First-principles data

* HoRh (space group Pm3̄m, no. 221): r2SCAN0 (remark: 4f moments left out) spin magnetic moment μ_S on the rhodium atom 0.44 μ_B
* zinc cobaltite (space group Fd3̄m, no. 227): revPBE+D3 (remark: the highest polar mode's) zone-center TO phonon frequency 630 cm-1
* TlAsSe₂ (space group P2₁/c, no. 14): LAK (remark: it relaxed far from the starting structure) calculated energy gap 1.53 eV
* CsCl-type CsAu (space group Pm-3m): r2SCAN0 cell volume per atom 39.9 A^3/atom; vs lab value: volume = 38.71 Å³/atom (diffraction)
* beta-gallium(III) oxide (space group C2/m, no. 12): PBE0 calculated energy gap 4.90 eV; vs lab value: band gap = 4.85 eV (300 K)
* chalcopyrite copper aluminum disulfide: r2SCANh lattice constant a 5.304 angstrom, c 10.462 angstrom; vs lab value: a = 5.334, c = 10.444 Å (diffraction)
* TlSe-type thallium indium ditelluride: PBE0 lattice constant a 8.643 angstrom, c 7.276 angstrom; vs lab value: a = 8.494 Å
* cubic zirconium dioxide: HSEsol formation enthalpy -3.66 eV/atom; vs lab value: ZrO2 (α, P21/c): formation enthalpy = -3.7915 eV/atom (298 K)
* Sr2SnS3F2 (space group Pnma), on the r2SCAN structure: r2SCAN with spin-orbit coupling calculated energy gap 2.52 eV; vs lab value: Sr2SnS3F2 (orthorhombic): band gap = 3.06 eV
* potassium triniobate (space group Cmcm, no. 63): HSEsol (remark: the highest polar mode's) zone-center TO phonon frequency 1033 cm-1
* Rh2VSn (space group I4/mmm): r2SCANh (remark: in its own antiferromagnetic order) magnetic moment 0.00 μB/atom
* Ce₇Ni₃ (space group P6₃mc, no. 186): DFT (r2SCAN) (remark: in its own antiferromagnetic order) magnetic moment 0.00 μB/atom
* pentaniobium trisilicide (space group I4/mcm, no. 140): DFT (LDA) lattice constant a 6.512 angstrom, c 11.732 angstrom; vs lab value: a = 10.02, c = 5.069 Å (β, W5Si3 type (D8m))
* hcp cadmium: B3LYP, Reuss's bound, as under hydrostatic pressure bulk modulus K 28 GPa; vs lab value: bulk modulus = 46.7 GPa (hcp)
* Hg3AsS4Br (space group P63mc): HSEsol calculated energy gap 2.37 eV; vs lab value: optical gap = 2.43 eV (taken as an indirect gap, at room temperature, from a Tauc plot of absorption, on a single crystal)
* H3PO4 (space group P21/c): DFT (PBEsol) formation enthalpy -1.62 eV/atom; vs lab value: formation enthalpy = -1284.4 kJ/mol (298 K)